r²SCAN0 gives CaC2-type LuC2 [No. 139] a volume of 13 Å³ per atom.

RPBE predicts that C1b MnNiSb has a spin moment of Mn of 3.70 μB and a spin moment of Ni of 0.23 μB. In the lab, it shows an ordered moment of 3.85 μB (half-Heusler, for Mn, spin moment only, XMCD sum rules) and an ordered moment of 0.19 μB (for Ni, at 15 K, by polarised neutron scattering).

DFT (LDA) predicts that Ag1 La1 Sb2 [No. 129] has an energy of formation of -0.8 eV per atom.

r²SCAN0 gives BaB6 [Pm-3m] a bulk modulus of 155 GPa.

G0W0@r²SCAN predicts that tetragonal CsPb2Br5 (cell and ions relaxed in r2SCAN+rVV10) has a theoretical band gap of 4.8 eV. As measured, CsPb2Br5 (I4/mcm) has an optical gap of 3.4 eV (tetragonal layered, single crystal, UV-vis absorption).

HSEsol predicts that D03 Fe3Ga has an energy of formation of -0.1 eV per atom.

PBE+U predicts that wulfenite (PbMoO4) [No. 88] has an isotropic shear modulus of 22.7 GPa, an isotropic Young's modulus of 61.1 GPa, an isotropic Poisson's ratio of 0.344, an elastic constant C11 of 98.1 GPa, an elastic constant C12 of 59.1 GPa and an elastic constant C13 of 47.9 GPa. In experiments on PbMoO4 (I41/a), the shear modulus is 24 GPa, the Young's modulus is 66 GPa, the Poisson's ratio is 0.35, the C11 is 108 GPa (wulfenite, single crystal, 298 K), the C12 is 68.3 GPa (single crystal) and the C13 is 53 GPa (ultrasound velocities).

DFT-PBE gives O11 Pb2 Se2 V2 [No. 2] an energy of formation of -1.6 eV per atom.